Computed values

compound, space group, theory, result, measured
GaSe, C2/m, HSE, "theoretical smallest direct band-gap energy Eg,dir 2.16 eV; theoretical E_gap with SO coupling 2.14 eV", "GaSe (P-6m2): band gap = 2.1 eV (10 K, indirect gap); GaSe (mixed γ-ε): smallest direct gap = 2.13 eV (single crystal, 1.5 K, at zone centre, mixed γ-ε stacking, exciton series fit)"
AgZn2GaTe4, I-42m, HSE, "theoretical smallest direct band-gap energy Eg,dir 1.72 eV", -
Ga3N2O2F11, C2/m, HSE, "theoretical smallest direct band-gap energy Eg,dir 4.68 eV", -
Ag2V2Te3, P6_3/mmc, HSE, "theoretical smallest direct band-gap energy Eg,dir 1.95 eV", -
InAl4Bi2Sb3, R3m, HSE06+D3, "theoretical smallest direct band-gap energy Eg,dir 1.11 eV; density 5.55 g/cc; ΔE vs. competing phases 53 meV/atom", -
Ag2Al2Te3S, C2, HSE, "theoretical smallest direct band-gap energy Eg,dir 2.16 eV", -
Bi3SbS6, R3, HSE, "theoretical smallest direct band-gap energy Eg,dir 1.66 eV", -
HgIn2Te4, I-42m, r2SCAN+rVV10, "theoretical smallest direct band-gap energy Eg,dir 0.86 eV", "band gap = 0.9 eV (defect stannite, single crystal, 300 K, direct, E perpendicular to c, electroreflectance)"
NaTa3Ir3CuSnGeSb2, R3m, HSE, "theoretical smallest direct band-gap energy Eg,dir 1.07 eV", -
Ag2BiZn2AlTe2O12, I4_1/acd, HSE, "theoretical smallest direct band-gap energy Eg,dir 2.75 eV", -
lithium titanyl arsenate, Cmme, HSE06+D3, "theoretical smallest direct band-gap energy Eg,dir 5.89 eV; theoretical E_gap with SO coupling 5.38 eV; density 3.83 g/cc; ΔE vs. competing phases 58 meV/atom", -
MgHfN2, I41/amd, HSE, "theoretical smallest direct band-gap energy Eg,dir 1.78 eV; theoretical E_gap with SO coupling 1.72 eV", -